Computed values

We ran DFT (PBE) on TiTa2NbCo8 (R3m) (+1.6% uniaxial strain along [0001]) and found that its net magnetic moment μ is 0.19 Bohr magnetons per atom.
When Pb3SnS2Se2 (Pmmm) (-3% uniaxial strain along [100]) is calculated with PET-OMAD-S (machine-learned potential), the elastic strain energy is 3.036 meV per atom and the axial stress under uniaxial loading (tensile positive) is -1.226 GPa.
We ran DFT (PBEsol) on sinoite (disilicon dinitride oxide) (-1.5% biaxial strain in the (010) plane) and found that its atomic volume is 11.7 Å³ per atom. Experimentally, unstrained Si2N2O (Cmc21) has a volume of 11.76 Å³/atom (diffraction).
We ran PBE+D3(BJ) on BiSb3SeTe5 (Cm) (+2.4% biaxial strain in the (010) plane) and found that its atomic volume is 32.2 Å³ per atom.
When FeCoPdNi (Pmmm) (+1.5% uniaxial strain along [010]) is calculated with SevenNet-l3i5 (machine-learned potential), the elastic strain energy is 0.953 meV per atom and the axial stress under uniaxial loading (tensile positive) is 1.665 GPa.
When fluorite-type cobalt disilicide (-1.6% biaxial strain in the (001) plane) is calculated with GFN1-xTB (tight binding), the atomic volume is 13.6 Å³ per atom. In experiments on unstrained CoSi2 (Fm-3m), the volume is 12.87 Å³/atom (diffraction).
We ran PBE+D3(BJ) on ZrTiSe4 (P-4m2) (at 0.5 GPa) (remark: doubtful: the gap is so narrow that the bands may be crossed or inverted) and found that its computed lowest direct band-gap energy E_dir is 0.103 eV.
When GeSn2N4 (I-42d) is calculated with DFT (PBE), the single-crystal elastic constant C33 is 140.5 GPa, the single-crystal elastic constant C44 is 90.45 GPa, the ν_VRH is 0.250 and the Vickers hardness (empirical model) is 7.729 GPa.